With DFT-HSE06, we obtain for the tetragonal ordered Hf0.2Zr0.8Zn (110) surface (P4/mmm) (4.6 Å film) a work function of 3.95 eV.

With DFT-HSE06, we obtain for the tetragonal MoCo3Al2 (110) surface (P4/mmm) (9.7 Å film) a work function of 4.63 eV.

Calculations on the orthorhombic Ca4AuSnN2 (010) surface (Amm2) (8.7 Å film) with optB88-vdW yield a work function of 3.14 eV.

With HISS, we obtain for a (001) film of Y5InTe4 (about 9 Å thick (on the ordered crystal's own axes)) a work function of 3.11 eV.

Calculations on the monoclinic Y5ZrN6 (010) surface (C2/m) (15.3 Å film) with TASK (remark: doubtful) yield a work function of 2.20 eV.

With WC, we obtain for the orthorhombic ScCu2Si (001) surface (Cmcm) (12.6 Å film) a work function of 3.70 eV.

With DFT-HSE06, we obtain for the trigonal ordered HfSb0.5As0.25P0.25 (11-20) surface (P-3m1) (9.5 Å film) a work function of 4.03 eV.

Calculations on a sheet of monoclinic ordered PtSe1.5Te0.5 (P2/m) (2 layers) with DFT (LDA) yield a work function of 5.13 eV.

With rVV10, we obtain for a sheet of 4H(a)-tantalum diselenide (3 layers) (remark: doubtful: the cells may differ in a second way, such as a distortion that only some of them made, so their differences needn't come from the stated change) a work function of 5.55 eV. When TaSe2 (P63/mmc) is measured, the work function is 5.5 eV (film, 4 layers, in-situ ultraviolet photoemission).

Calculations on the rhombohedral Pt2PdIn4 (10-11) surface (R-3m) (10.8 Å film) with HISS yield a work function of 4.05 eV.

With SOGGA, we obtain for a (110) film of HfPtPb (about 11 Å thick, with Sn for the outermost Pb) a work function of 4.37 eV.

With DFT-r2SCAN, we obtain for the tetragonal V2MoRu3 (101) surface (P4/mmm) (11.1 Å film) a work function of 4.00 eV.

With DFT-HSE06, we obtain for the tetragonal Ru2PtAl3 (101) surface (P4/mmm) (8.6 Å film) a work function of 3.87 eV.

Calculations on a (010) film of PdNi2P (about 8 Å thick (on the ordered crystal's own axes), with Li for the outermost Pd) with OFR2 yield a work function of 3.46 eV.

With DFT-r2SCAN, we obtain for a (100)-oriented surface of orthorhombic dicobalt nitride (Co2N) (Pnnm) (10.6 Å film) a work function of 4.51 eV.

Calculations on a sheet of monoclinic HfSnS2Te2 (P2/m) (2 layers) with DFT (LDA) (remark: doubtful) yield a work function of 5.67 eV.

With GAM, we obtain for the hexagonal Cu7Zn2 (10-10) surface (P-62m) (12.0 Å film) a work function of 4.46 eV.

Calculations on a Ta dopant on a Nb site (Ta_Nb) (site 1 of 2) in a sheet of Nb2Se3 (1 in 14) with DFT-r2SCAN (remark: doubtful) yield a work function of 5.29 eV.

Calculations on the hexagonal SrPtSb (11-20) surface (P-6m2) (9.0 Å film) with DFT-PBEsol yield a work function of 3.85 eV.

Calculations on the tetragonal SrHfPd2 (110) surface (P4/mmm) (9.6 Å film) with optB88-vdW yield a work function of 2.30 eV.

Calculations on the rhombohedral La4AsTe3 (10-10) surface (R-3m) (6.4 Å film) with SG4 yield a work function of 2.79 eV.

With DFT-HSE06, we obtain for a (001)-oriented surface of orthorhombic molybdenum borocarbide (Mo2BC) (Cmcm) (9.1 Å film) a work function of 4.38 eV.

With DFT-PBEsol, we obtain for a (11-20) film of LiYbPb (about 10 Å thick) a work function of 3.51 eV.

With DFT-HSE06, we obtain for the orthorhombic MnIr5 (010) surface (Cmmm) (5.7 Å film) (remark: doubtful) a work function of 5.25 eV.

Calculations on a (101) film of ZrTiAg (about 10 Å thick) with DFT-r2SCAN yield a work function of 3.78 eV.

Calculations on the hexagonal Mg3Y3Pd2Au (10-10) surface (P-62m) (12.9 Å film) with mBEEF yield a work function of 3.27 eV.

Calculations on the tetragonal HfTiGe (001) surface (I4/mmm) (22.1 Å film) with r2SCAN+SOC yield a work function of 3.31 eV.

Calculations on the monoclinic RhIr2Te6 (100) surface (C2/m) (10.0 Å film) with TASK yield a work function of 4.65 eV.

With DFT (LDA), we obtain for the tetragonal SrRh2Ga2 (100) surface (I4/mmm) (8.6 Å film) (remark: doubtful) a work function of 3.93 eV.

With DFT-HSE06, we obtain for a (10-10) film of HfRhAs (about 11 Å thick (on the ordered crystal's own axes), with Ti for the outermost Hf) a work function of 3.67 eV.

With DFT-HSE06, we obtain for the monoclinic CaAuInGa (100) surface (C2/m) (10.4 Å film) a work function of 3.19 eV.

Calculations on a (100) film of LaZnGa3 (about 9 Å thick) with DFT-PBEsol yield a work function of 4.10 eV.